Simulation summary

Compound; Symmetry; Case; Method; Remark; Theoretical E_g (direct) [eV]; measured
monoclinic indium aluminum nitride (InAl5N6); No. 8; -1.5% strain along [100], no Poisson relaxation; PBEsol+D3(BJ); -; 2.730; -
monoclinic InSc2BN4; No. 8; -; GW (G0W0@PBE); -; 1.488; -
trigonal indium gallium aluminum phosphide (InGaAl2P4); No. 156; (0001) plane strained biaxially by +3%; WC; -; 0.739; -
monoclinic indium gallium aluminum oxide (In2GaAlO6); No. 8; shear strain of +6.75% between the [100] and [010] directions; r2SCAN; -; 2.135; -
trigonal lead cadmium sulfide (PbCdS2); No. 156; same cell size and shape as PbCdSe2; revPBE; -; 1.601; -
HfNF; F-43m; -3.6% uniaxial strain along [111], other dimensions held; PBE; -; 4.164; -
rhombohedral indium gallium nitride (InGa5N6); No. 146; (11-20) plane strained biaxially by -0.8%; rev-vdW-DF2; -; 1.147; -
tetragonal scandium indium nitride (Sc2InN3); No. 139; -; HSEsol; -; 1.598; -
zinc-blende GaN; F-43m; +1% biaxial strain in the (110) plane; GW (G0W0@PBEsol); -; 2.718; unstrained GaN (zincblende, F-43m): band gap = 3.3 eV (0 K, direct)
monoclinic MnPS3 (manganese phosphorus trisulfide); No. 12; (001) plane strained biaxially by +1.5%; LDA; -; 1.003; unstrained MnPS3 (C2/m): band gap = 3.0 eV
trigonal Ga4TeSeS2; No. 156; -; PBE0; -; 1.842; -
rhombohedral cadmium zinc sulfide (CdZnS2); No. 160; (10-10) plane strained biaxially by -1.5%; PBE; -; 1.409; -
hexagonal GaS (gallium(II) sulfide); No. 187; -; PBE0; -; 3.293; GaS (phase not stated): smallest direct gap = 3.05 eV (single crystal, 77 K)
trigonal indium aluminum arsenide (InAl2As3); No. 156; (0001) plane strained biaxially by -1%; PBEsol0; -; 2.210; -
orthorhombic Pb2SbNbO6; No. 38; -; HSE06@PBE; -; 3.171; -
cubic SrTiO3; Pm-3m; on the lattice of BaTiO3; GW (G0W0@PBEsol); -; 3.577; unstrained SrTiO3 (Pm-3m): smallest direct gap = 3.74 eV (photoelectrolysis quantum efficiency)
monoclinic hafnium zirconium selenide (HfZrSe4); No. 11; -; PBEsol; -; 0.685; -
B3 silver chloride; -; -; PBE+D3(BJ); -; 1.289; AgCl (Fm-3m): smallest direct gap = 5.15 eV (single crystal, direct transition at zone centre)
anatase (titanium dioxide); -; (001) plane strained biaxially by +1.5%; GW (G0W0@PBEsol); -; 3.955; unstrained TiO2 (anatase, I41/amd): smallest direct gap = 3.5 eV
GaAlN2; P3m1; -; GW (G0W0@PBE); -; 4.258; -
lead tin oxide (PbSnO2); -; sheet; PBEsol; -; 2.434; -
tetragonal SnGeSe4; No. 82; (001) plane strained biaxially by +1.5%; WC; doubtful: it relaxed to a cell whose proportions differ from the given one's by over 8%; 1.110; -
β-GaSe; P63/mmc; +2.4% biaxial strain in the (0001) plane; HSE06; -; 1.127; unstrained GaSe (P63/mmc): smallest direct gap = 1.97 eV (powder, diffuse reflectance)
tetragonal strontium hafnium zirconium oxide (Sr3Hf2ZrO9); No. 123; (001) plane strained biaxially by +3%; HSE06@PBE; -; 5.489; -